Formula & Space group & Case & Theory & Remark & Atomic volume [Å3/atom] & measured \\
\hline
ordered GaTe$_{0.5}$S$_{0.5}$ & No. 160 & -1% axial strain in the [1-100] direction & rev-vdW-DF2 & - & 26 & - \\
AgNaIn$_2$Se$_4$ & No. 121 & - & OFR2 & - & 28 & - \\
Cd4SnSiO8 & P2/m & - & SevenNet-l3i5+D3(BJ) (machine-learned potential) & - & 12 & - \\
Na$_3$Mn$_2$BiO$_6$ & No. 5 & biaxially strained by +0.75% in the (001) plane & MACE-MPA-0 (machine-learned potential) & - & 13 & - \\
C$_4$H$_{12}$F$_4$O$_2$Se$_2$Sn$_2$ & No. 2 & - & vdW-DF3-opt1 & - & 11 & - \\
ordered Mg$_{0.25}$Cd$_{0.75}$S & No. 115 & - & PBEsol & - & 24 & - \\
WMo$_{10}$ & No. 12 & - & r2SCAN & - & 16 & - \\
Na2AlBSe4 & I-4 & - & vdW-DF2 & - & 25 & - \\
Pd$_7$Tl & No. 225 & - & OFR2 & - & 15 & - \\
C$_8$H$_{10}$P$_2$ & No. 14 & - & r2SCAN+D3(BJ) & doubtful: two programs disagree under rVV10 & 11 & - \\
NaMoW$_2$Se$_3$ & No. 11 & - & r2SCAN & - & 22 & - \\
27H-SiC & No. 156 & biaxially strained by +1% in the (0001) plane & Tersoff (force field) & - & 10 & unstrained SiC (R3m): volume = 10.33 Å³/atom (diffraction) \\
Ti$_3$In & No. 139 & - & PBEsol & - & 17 & - \\
MgZrCo$_2$ & No. 225 & biaxially strained by +1.5% in the (110) plane & r2SCAN & - & 15 & - \\
HfRuBr$_6$ & No. 162 & - & rev-vdW-DF2 & - & 29 & - \\
Ag & Im-3m & at 2 GPa & MS2 & - & 17 & Ag (Fm-3m) at ambient pressure: volume = 17.05 Å³/atom (293 K, diffraction) \\
Mo3W3Sn2 & R-3 & - & SevenNet-l3i5 (machine-learned potential) & - & 17 & - \\
C6Cl2N2S4 & P21/c & +2.4% biaxial strain in the (001) plane & r2SCAN+D3(BJ) & - & 17 & unstrained C6Cl2N2S4 (P21/c): volume = 16.90 Å³/atom (293 K, diffraction) \\
Ca2HFBr2 & P-4m2, #115 & - & MS2 & - & 21 & - \\
Hf$_6$CoSe$_2$ & No. 189 & +0.8% axial strain in the [1-100] direction & r2SCAN+rVV10 & - & 18 & - \\
ordered Hf$_{0.5}$Ti$_{0.5}$Zr$_2$Sn$_2$ & No. 83 & - & HSE06 & - & 22 & - \\
Ba2CaRuSe6 & I4/m & -1.2% biaxial strain in the (001) plane & PBEsol & - & 26 & - \\
ZnV2Se4 & C2/m & +1.5% biaxial strain in the (001) plane & r2SCAN & - & 19 & - \\
Ta$_5$Pd & No. 12 & - & PET-OMAD-S (machine-learned potential) & - & 17 & - \\
C6H4BCl3N2Se & C2/m & at 3 GPa & PET-OMAD-S+D3(BJ) (machine-learned potential) & - & 12 & C6H4BCl3N2Se (C2/m) at ambient pressure: volume = 14.43 Å³/atom (296 K, diffraction) \\
YLuSi$_2$ & No. 38 & - & r2SCAN & - & 21 & - \\
Hg2SnS2Te & I4/mmm & - & r2SCAN & - & 25 & - \\
CdHg3MgSe5 & Imm2 & at 1.5 GPa & PET-OMAD-S (machine-learned potential) & - & 27 & - \\
VRh & No. 51 & - & r2SCAN & - & 13 & VRh (P4/mmm): volume = 13.58 Å³/atom (diffraction) \\
Ga2F3 & C2/m & - & AM05 & - & 15 & - \\
CoPt$_2$Ni$_5$ & No. 139 & -1.5% axial strain in the [001] direction & EAM (force field) & - & 12 & - \\
MgCd$_2$Zn$_3$S$_6$ & No. 156 & biaxially strained by +2% in the (11-20) plane & PET-OMAD-S+D3(BJ) (machine-learned potential) & - & 21 & - \\